First-principles data

r2SCAN gives LaGeS3 [P21/c] an electrons per atom (filled shells, La 5d) of 1.6, an electrons per atom (filled shells, La 4f) of 0.2, a band centre from the valence band top (filled shells, La 4f) of -1.67 eV, an electrons per atom (filled shells, Ge 4s) of 1.2, a band centre from the valence band top (filled shells, Ge 4s) of -9.69 eV and an electrons per atom (filled shells, Ge 4p) of 2.3.
r2SCAN gives Fe5GaTi6 [Immm, No. 71] a states at the Fermi level per eV per atom of its element (Ti 3d) of 0.46, a states at the Fermi level per eV per atom of its element (Fe 3d) of 0.55, a states at the Fermi level per eV per atom of its element (Ga 4s) of 0.026 and a states at the Fermi level per eV per atom of its element (Ga 4p) of 0.28.
r2SCAN+rVV10 gives BiLaSb [Cmce, No. 64] a nearest neighbours (Sb–Sb) of 2.85 Å, a nearest neighbours (Bi–Bi) of 3.17 Å and a nearest neighbours (La–Sb) of 3.22 Å.
r2SCAN+rVV10 predicts that AlBrCa2O3 [P4/nmm, No. 129] has an electron effective mass of 0.90 m_e.
r2SCAN predicts that Al4Ba2Ga3In [P-4m2, No. 115] has an interband ε2 (3 eV) of 18 and an interband ε2 (5 eV) of 4.6.
r2SCAN predicts that C3Mn4Sc2Zn3 [C2/c, No. 15] has a field gradient Vzz (Sc) of -1.12 ×10²¹ V/m², a field gradient's asymmetry (Sc) of 0.51, a quadrupole coupling size (Sc) of 5.97 MHz and a highest NQR line (Sc) of 1.24 MHz.
r2SCAN+rVV10 predicts that AgSr2Te3 [Cmcm, No. 63] has a mean Bader charge (Ag) of 0.00 e, a mean Bader charge (Sr) of 1.48 e and a mean Bader charge (Te) of -0.98 e.
r2SCAN predicts that MnTa3S6 [P6322] has a calculated band gap with spin-orbit coupling of 0.00 eV. When it is measured, the band gap is 0 eV (metallic, no gap).
r2SCAN predicts that B2Hf2Mo [Immm, No. 71] has an interband ε2 (3 eV) of 14 and an interband ε2 (5 eV) of 8.7.
r2SCAN + SOC predicts that CoPd [R-3m, No. 166] has a magnetic anisotropy constant of 2.98 MJ/m³, a magnetic anisotropy energy of 0.49 meV per magnetic atom, a magnetic anisotropy field of 7.5 T, a magnetic hardness parameter of 1.94, a bound on the energy product of 197 kJ/m³ and a spin magnetisation of 1.00 T. Experiment gives CoPd (alloy, Fm-3m) a saturation moment per atom of 1.165 μB (magnetic induction).
r2SCAN+rVV10 predicts that C30H24CoN4O14 [P-1] has a magnetisation of 0.052 T.
r2SCAN+rVV10 gives ClHZn [P21/c, No. 14] an electron mass within layers of 0.40 m_e, an electron density of states mass of 0.70 m_e, an effective density of conduction states at 300 K of 1.5e+19 per cm³, a distance to the next conduction band of 1.06 eV, a hole mass of 2.5 m_e and a hole mass within layers of 2.1 m_e.
r2SCAN gives Hf6Ni2S [C2/m, No. 12] a reflectance (450 nm) of 47 %, a reflectance (550 nm) of 51 %, a reflectance (633 nm) of 50 % and a reflectance (650 nm) of 50 %.
r2SCAN+U gives NiO3V [P-1, No. 2] a distance to the next valence band of its spin of 0.20 eV.
r2SCAN gives WMoRuRh [Pmmm] an interband ε2 (0.5 eV) of 53, an interband ε2 (0.75 eV) of 31, an interband ε2 (1 eV) of 27, an interband ε2 (1.25 eV) of 31, an interband ε2 (1.5 eV) of 39 and an interband ε2 (2 eV) of 36.
r2SCAN predicts that In5Mg4Sn2 [P2/m, No. 10] has a plasma frequency of 6.54 eV, a rms Fermi velocity of 10.5 ×10⁵ m/s, a resistivity times mean free path of 12.8 ×10⁻¹⁶ Ω m², a lowest plasma frequency of 6.07 eV, a highest plasma frequency of 7.32 eV and a resistivity times mean free path along best axis of 11.0 ×10⁻¹⁶ Ω m².
r2SCAN predicts that Ag2Ga6Mg [P6/mmm, No. 191] has a nearest neighbours (Ga–Ga) of 2.65 Å, a nearest neighbours (Ag–Ag) of 2.88 Å and a nearest neighbours (Mg–Mg) of 2.88 Å.
r2SCAN+U+rVV10 predicts that manganese dioxide [P63mc, No. 186] has an electron mass (in the ab plane) of 0.82 m_e and an electron mass (along c) of 1.4 m_e.
r2SCAN+rVV10 gives EuFrSb [P4/nmm, No. 129] a mean Bader basin volume (Fr) of 50.1 Å³, a mean Bader basin volume (Eu) of 25.6 Å³ and a mean Bader basin volume (Sb) of 61.4 Å³.
r2SCAN predicts that Ge2NSc4 [I4/mmm, No. 139] has a field gradient Vzz (Ge) of -4.08 ×10²¹ V/m², a field gradient's asymmetry (Ge) of 0.00, a quadrupole coupling size (Ge) of 19.4 MHz, a highest NQR line (Ge) of 3.23 MHz, a field gradient Vzz (N) of 2.98 ×10²¹ V/m² and a field gradient's asymmetry (N) of 0.00.
r2SCAN+rVV10 predicts that C10H12N4O [P2/c] has an electrons per atom (filled shells, N 2p) of 3.4 and a band centre from the valence band top (filled shells, N 2p) of -5.56 eV.
r2SCAN+rVV10 gives RbPtNpS3 [Cmcm] a mean Bader basin volume (Rb) of 26.1 Å³, a mean Bader basin volume (Pt) of 20.9 Å³, a mean Bader basin volume (Np) of 18.2 Å³ and a mean Bader basin volume (S) of 26.6 Å³.
r2SCAN predicts that In2Pd2RhSnY3 [Amm2, No. 38] has a wavelength (dip in reflectance) of 740 nm and a reflectance (dip in reflectance) of 44 %.
r2SCAN+rVV10 gives C14H12CdN6O2S2 [P21/c, No. 14] a volume of 11 Å³/atom.